Computed values

Task: estimate the r²SCAN+rVV10 result for Zr3O (R-3c).
Answer: volume 17.8 Å³/atom
Measurements on it find a volume of 17.83 Å³/atom (diffraction).

Task: estimate the r²SCAN+rVV10 result for SrI2 (Pnma).
Answer: bulk modulus 12 GPa

Q: What does an independent-particle absorption spectrum (r²SCAN, shifted to HSE06's gap) give for CdSiSe2S (C222_1)?
A: The birefringence at 589 nm is 0.050, the refractive index at 589 nm is 2.47 and the computed height of the onset of absorption above the band gap is 0.17 eV.

Task: estimate the HSE06 with spin-orbit coupling where it matters result for cubic dilithium sulfide.
Answer: mean electron effective mass 0.39 m_e

Task: estimate the r²SCAN+rVV10 result for thallous triiodide (R-3m) (remark: without LO-TO splitting).
Answer: highest zone-center phonon frequency 126 cm-1

Q: What does r2SCAN give for PrSmO2Te (P4/nmm)?
A: The volume is 21.2 Å³/atom.

Q: What does r²SCAN with independent particles and G0W0's gap, where absorption reaches 1 per μm give for In3PO4 (P1) (remark: by direct transitions alone, 0.47 eV above the indirect gap)?
A: The photon energy at which absorption reaches 1 per μm is 1.72 eV.

Task: estimate the r²SCAN+rVV10 result for NbSCl (R3m).
Answer: net magnetic moment 0.00 μB/atom